{"formula": "hexagonal LiO", "sg": "P63/mmc", "case": "-0.8% biaxial strain in the (0001) plane", "xc": "r²SCAN", "strain energy per atom [meV atom⁻¹]": 1.301, "mean biaxial stress (tension positive) [GPa]": -2.080}
{"formula": "Ba3Mg2Cu2As4", "sg": "P-3m1", "xc": "r²SCAN", "atomic volume [A^3/atom]": 26}
{"formula": "Mg3SSeTe", "sg": "Imm2", "xc": "TPSSh", "calculated energy band gap [eV]": 2.7}
{"formula": "smithsonite (ZnCO3)", "sg": "R-3c", "xc": "GGA-PBEsol", "remark": "without LO-TO splitting", "highest Γ-point phonon frequency [cm^-1]": 1402, "experimental value": "highest zone-centre phonon 1408 cm⁻¹ (powder, Raman)"}
{"formula": "Pb3Zn2S4Te", "sg": "R3m, No. 160", "xc": "PET-MAD-S 1.6 (machine-learned potential)", "formation energy from the elements [eV/atom]": -0.6}
{"formula": "Hf2Mo", "sg": "P-3m1, No. 164", "xc": "rev-vdW-DF2", "remark": "doubtful: it includes the strain energy of another functional's geometry", "formation energy from the elements [eV/atom]": 0.0}
{"formula": "KO", "sg": "C2/m, No. 12", "xc": "MGGAC", "calculated energy band gap [eV]": 2.9}
{"formula": "MgAl2S4", "sg": "P-42m", "xc": "HSE", "formation energy from the elements [eV/atom]": -1.3}
{"formula": "LaNiGe2Sn", "sg": "I4mm, No. 107", "case": "in the LaPtGe2Sn lattice", "xc": "GGA-PBEsol", "min. optical phonon freq. at Γ (imag. as negative) [cm^-1]": 77.62}
{"formula": "MoNiCu", "sg": "P-6m2, No. 187", "xc": "LDA", "formation energy from the elements [eV/atom]": 0.0}
{"formula": "NiPt3As8", "sg": "R-3, No. 148", "xc": "r²SCAN", "ρ [g/cc]": 9.790, "mean nearest-neighbour (NN) spacing [Å]": 2.432, "lattice parameter a [Å]": 8.420, "lattice parameter c [Å]": 10.30, "mean interatomic distance between platinum and its 6 nearest neighbouring atoms [Å]": 2.504, "mean interatomic distance between nickel and its 6 nearest neighbouring atoms [Å]": 2.421}
{"formula": "antiperovskite Co3MgC", "xc": "HSE", "remark": "doubtful", "min. optical phonon freq. at Γ (imag. as negative) [cm^-1]": 160.4}